Calculated properties

When C-type yttrium sesquioxide is calculated with r2SCAN0, the computed VBM–CBM gap is 6.73 eV. As measured, Y2O3 (Ia-3) has a band gap of 5.5 eV (bixbyite).